rhombohedral IrFe₃LaSb₁₂ (R-3) by DD-r2SCANH with spin-orbit coupling → calculated electronic band gap 0.80 eV
rhombohedral Nb₃TiO₆ (R-3) by hybrid DFT (HSE06) → calculated electronic band gap 1.36 eV
trigonal Al₄ScC₄ (P-3m1) by DFT (r2SCAN) → calculated electronic band gap 0.00 eV
KLaPt2O6 (Pmn21) by DFT (r2SCAN) → calculated electronic band gap 0.55 eV
monoclinic Li₆C₃Cl₂ (P2₁/c) by hybrid DFT (HSE06) → calculated electronic band gap 3.13 eV
K10Cd4Si4O17 (R3c) by hybrid DFT (HSE06) → calculated electronic band gap 4.09 eV
orthorhombic AlY₃O₆ (Cmc2₁) by hybrid DFT (HSE06) → calculated electronic band gap 6.08 eV
orthorhombic ZnCd₂HgSb₄ (I2₁2₁2₁) by hybrid DFT (HSE06) → calculated electronic band gap 1.27 eV
cubic magnesium iron hexahydride (Fm-3m) by hybrid DFT (HSE06) → calculated electronic band gap 4.26 eV
orthorhombic Ta₂AcO₆ (Cmmm) by r2SCAN+rVV10 → calculated electronic band gap 0.00 eV
cubic BiRhTi (F-43m) by hybrid DFT (HSE06) → calculated electronic band gap 1.28 eV
CaSn3Te4 (R3m) by hybrid DFT (HSE06) → calculated electronic band gap 0.42 eV
trigonal tungsten(VI) oxide (P31m) by DD-r2SCANH with spin-orbit coupling → calculated electronic band gap 4.12 eV; vs experiment: WO3 (P21/c): band gap 2.8 eV (n-type)
orthorhombic Be₂As₂O₇ (Pmn2₁) by hybrid DFT (HSE06) → calculated electronic band gap 6.13 eV
trigonal W₃HfO₈ (P3m1) by hybrid DFT (HSE06) → calculated electronic band gap 1.94 eV
rhombohedral ordered MgSe₀.₅S₀.₅ (R-3m) by hybrid DFT (HSE06) → calculated electronic band gap 2.91 eV
monoclinic ZnTeO₄ (P2/c) by hybrid DFT (HSE06) → calculated electronic band gap 2.71 eV
tetragonal InCoSc₂ (P4/mmm) by DFT (r2SCAN) → calculated electronic band gap 0.00 eV
tetragonal Cd₉Nb₇Zr₂ (P4/mmm) by DFT (r2SCAN) → calculated electronic band gap 0.00 eV
triclinic BaRb₂GeTe₄ (P1) by hybrid DFT (HSE06) → calculated electronic band gap 1.89 eV
bismutocolumbite (bismuth niobate) by r2SCANh → calculated electronic band gap 4.30 eV; vs experiment: optical gap 3.08 eV (at an unstated temperature, by diffuse reflectance, on a polycrystal)
monoclinic arsenic(V) oxide (C2/c) by hybrid DFT (HSE06) → calculated electronic band gap 3.94 eV
trigonal B₂₁O₂₄N₅ (P312) by hybrid DFT (HSE06) → calculated electronic band gap 6.43 eV
trigonal Si₂O₇B₂ (P321) by DFT (r2SCAN) → calculated electronic band gap 6.49 eV